Q: What does r²SCAN+rVV10 give for Ba2N (dibarium nitride) (R-3m, No. 166)?
A: The electronic density of states near the Fermi level (within about 0.2 eV) is 0.557 states/eV per atom and the mean Fermi speed is 3.015 10⁵ m/s.

Q: What does SCAN+rVV10 give for AlGa2N2P (Imm2, No. 44)?
A: The volume per atom is 13.6 Å3/atom.

Q: What does optB88-vdW give for AsCl6Ga (R-3, No. 148)?
A: The electron band mass is 0.93 m0.

Q: What does DFT-HSE06 give for Mo3Pt5 (P4/mmm)?
A: The formation enthalpy is -0.36 eV/atom.

Q: What does DFT-HSE06 give for CdTiO3 (Pnma)?
A: The computed E_g is 3.70 eV.
In the lab, it shows a band gap of 2.8 eV (powder, diffuse reflectance).

Q: What does PBE0 give for Mo2S2Se2Te2W (P3m1, No. 156) (-3% (0001) biaxial strain, out-of-plane dimension fixed)?
A: The computed minimum direct band gap is 1.499 eV.

Task: estimate the PBEsol+DMFT result for BiCuInNi3 (P3m1, No. 156).
Answer: maximum PM-phase persistent d-shell moment 0.074 Bohr magnetons, largest instantaneous d-electron local moment 0.949 Bohr magnetons and quasi-particle mass in units of the bare band mass 1.290

Q: What does DFT-r2SCAN give for Zn4Cd6SeSTe8 (P1) (+0.5% biaxial strain in the (001) plane)?
A: The lattice parameter along the a axis is 7.691 Å, the lattice parameter b is 8.901 Å, the lattice parameter c is 9.883 Å, the ρ is 5.561 g/cm3, the average nearest-neighbor distance is 2.610 Å and the shortest center-to-vertex distance in the S coordination polyhedron is 2.354 Å.